| Formula | Space group | experiment | Theory | Result |
|---|---|---|---|---|
| InGaMgS4 | R3m | - | HSE | energy of formation -0.87 eV per atom |
| In$_{3}$Au$_{3}$Pt$_{3}$Cu | P3m1 | - | LDA | density of states within about 0.2 eV of the Fermi level 0.365 states/eV per atom |
| ReMgSr$_{2}$O$_{6}$ | I4/m | ReMgSr2O6 (I4/mmm): volume 12.30 Å³/atom (diffraction) | PET-OMat-S (machine-learned potential) | volume 12.7 Å³ per atom |
| AuAgV$_{6}$ | Pm$\bar{3}$ | - | HSE | density of states within about 0.2 eV of the Fermi level 0.668 states/eV per atom |